Simulation summary

Calculations on ordered CdTe₀.₈Se₀.₂ (No. 82) with G0W0 with spin-orbit coupling yield a calculated band gap of 1.48 eV. When CdTe0.8Se0.2 (alloy, F-43m) is measured, the band gap is 1.43 eV (photoluminescence).

With HSE06, we obtain for LaY3S6 (P21/m) a calculated band gap of 1.84 eV.

Calculations on KHgSbS3 (C2/c) with HSE06 yield a calculated band gap of 2.69 eV.

With HSE06, we obtain for LiGeSbTe₃ (No. 156) a calculated band gap of 1.12 eV.